First-principles data

| Compound | Symmetry | System | Method | Remark | Result | experimental value |
|---|---|---|---|---|---|---|
| NaBH4 | P42/nmc | - | r2SCAN+D4 | - | V/N 8.8 Å3/atom | - |
| rhenium trichloride (ReCl3) | R-3m, rhombohedral | - | vdW-DF-cx | - | a 10.168 Å; unit-cell edge length c 20.915 Å | a = 10.27, c = 20.37 Å |
| hcp yttrium | - | - | LAK | - | isotropic modulus of rigidity 29.3 GPa; E (polycrystalline average) 71.6 GPa; polycrystalline Poisson's ratio ν 0.222; C11 83.2 GPa; C12 30.6 GPa; C13 15.5 GPa | shear modulus 25.6 GPa (hexagonal), Young's modulus 65 GPa, Poisson's ratio 0.243 (α), C11 77.9 GPa (hexagonal, single crystal, 298 K, adiabatic), C12 28.5 GPa (hexagonal, single crystal, 298 K, adiabatic), C13 21 GPa (hcp, single crystal, 350 K) |
| rock-salt lanthanum phosphide | - | - | PBE0 | - | calculated lowest direct bandgap 1.07 eV | - |
| vanadium(III) oxychloride (VOCl) | Pmmn, orthorhombic | using the Hubbard-U-corrected r2SCAN-rVV10 structure | r2SCAN with its own U and V | - | spin magnetic moment μ_S on the vanadium atom 1.56 μ_B | ordered moment 1.3 μB (for V, 2 K, neutron powder diffraction) |
| tetragonal YLF | - | single point on the r2SCAN geometry | HISS | - | calculated lowest direct bandgap 11.52 eV | band gap 10.0 eV (scheelite) |
| ilmenite nickel titanate | - | - | PBE+U | without LO-TO splitting | maximum zone-center phonon frequency (no LO-TO splitting) 686 cm^-1 | highest zone-centre phonon 705 cm⁻¹ (powder, Raman spectroscopy) |
| CuMnO2 | C2/m, monoclinic | - | optB88-vdW, Reuss's bound, as under hydrostatic pressure | - | bulk modulus 103 GPa | bulk modulus 116 GPa (monoclinic distorted delafossite, powder, synchrotron XRD in diamond anvil cell) |
| europium(III) fluoride (EuF3) | Pnma, orthorhombic | - | PBE0 | - | net magnetization 1.50 μB per atom | - |
| hexagonal yttrium orthoaluminate | P63/mmc, hexagonal | - | DFT (r2SCAN) | - | V/N 11.8 Å3/atom | volume 12.34 Å³/atom (diffraction) |
| nickel (Ni) | - | - | rVV10 | - | a 3.536 Å | a = 3.524 Å (fcc) |
| CoSc2 | I4/mcm, tetragonal | - | r2SCAN+D4 | - | V/N 18.5 Å3/atom | volume 19.04 Å³/atom (diffraction) |
| cubic cadmium fluoride | - | - | MS2 | - | TO phonon frequency at Γ 221 cm^-1 | zone-centre TO phonon 202 cm⁻¹ (fluorite, infrared-active F1u mode) |
| η-AuSn4 | Ccce, orthorhombic | - | SCAN | - | heat of formation -0.03 eV/atom | AuSn4 (η, Aea2): formation enthalpy -38.7 kJ/mol (273 K) |
| niobium triselenide (NbSe3) | P21/m, monoclinic | - | SCAN | - | net magnetization 0.00 μB per atom | - |
| fergusonite lanthanum niobate | C2/c, monoclinic | - | r2SCAN+D3 | - | ion-clamped dielectric constant 4.46 | - |
| CsCl-type LuPd | Pm-3m, cubic | - | vdW-DF2 | - | a 3.525 Å | a = 3.422 Å (diffraction) |
| B2 IrY | - | - | B3LYP | - | a 3.455 Å | a = 3.4 Å |
| cubic iron disulfide | - | - | DFT (r2SCAN) | - | speed of sound for longitudinal waves 8.22 km/s; Θ_D 737 K | longitudinal speed of sound 8.1 km/s (pyrite), Debye temperature 645 K (from Debye-type fit to thermal expansion) |
| LuNi | Pnma, orthorhombic | - | OFR2 | - | a 6.869 Å; unit-cell edge length b 3.997 Å; unit-cell edge length c 5.274 Å | - |
| ErPdSb | F-43m | - | DFT (PBE) | - | a 6.562 Å | a = 6.472 Å (single crystal, single-crystal X-ray diffraction) |
| magnesium chromite (MgCr2O4) | Cmcm, orthorhombic | - | vdW-DF-cx | - | a 2.800 Å; unit-cell edge length b 9.531 Å; unit-cell edge length c 9.684 Å | a = 2.851, b = 9.489, c = 9.679 Å (powder, X-ray diffraction, on the paper's own axes) |
| K2AgVS4 | Fddd | - | revPBE | - | a 5.896 Å; unit-cell edge length b 13.674 Å; unit-cell edge length c 23.559 Å | a = 5.807, b = 12.939, c = 22.296 Å (diffraction, on the paper's own axes) |
| alpha-Cd3P2 | P42/nmc | - | DFT (PBEsol) | - | heat of formation -0.04 eV/atom | formation enthalpy -0.20909 eV/atom (298 K) |
| cubic boron arsenide | F-43m, cubic | - | PET-OMAD, Reuss's bound at 300 K, on a structure that the potential relaxed and DFT didn't | - | bulk modulus 130 GPa | bulk modulus 148 GPa (cubic) |
| Fe2B2O5 | P-1 | - | HSEsol | - | V/N 9.8 Å3/atom | - |
| calcite-type zinc carbonate | - | - | optB88-vdW, Reuss's bound, as under hydrostatic pressure | - | bulk modulus 120 GPa | bulk modulus 124 GPa (compression equation of state) |
| Cs2NaBiCl6 | Fm-3m | - | optB88-vdW | - | V/N 31.8 Å3/atom | volume 31.87 Å³/atom (298 K, diffraction) |
| Cr5Ge3 | I4/mcm | - | r2SCANh | - | spin magnetic moment μ_S on the chromium atom 3.46 μ_B | - |
| Bi6Cu3IS10 | Pnma, orthorhombic | - | DFT (PBEsol) | - | heat of formation -0.34 eV/atom | - |
| C14 HfMn2 | P63/mmc | - | vdW-DF2 | - | a 4.974 Å; unit-cell edge length c 8.319 Å | a = 4.995, c = 8.213 Å (MgZn2 type, X-ray powder diffraction) |
| Mo4O15Y2 | P21/c, monoclinic | - | BLYP | - | heat of formation -2.64 eV/atom | - |